ZrBr (R-3m): theory against experiment

Lattice constant c. Calculations give 27.99 Å with PBE+D3(BJ). In the lab it is 28.068 Å (powder, X-ray diffraction) and 28.071 Å (Guinier X-ray powder diffraction).

Volume. Calculations give 25.36 Å³/atom with optB88-vdW, 24.95 Å³/atom with rev-vdW-DF2, 28.32 Å³/atom with DFT (PBE), 24.91 Å³/atom with optB86b-vdW, 25.53 Å³/atom with r2SCAN+D4, 24.73 Å³/atom with vdW-DF3-opt2, 24.57 Å³/atom with PBE+D3(BJ), 24.32 Å³/atom with vdW-DF-cx and 25.09 Å³/atom with r2SCAN+rVV10. In the lab it is 24.86 Å³/atom (diffraction).

Lattice constant a. Calculations give 3.487 Å with PBE+D3(BJ). Experiment gives 3.507 Å (ZrCl type) and 3.503 Å (X-ray powder diffraction).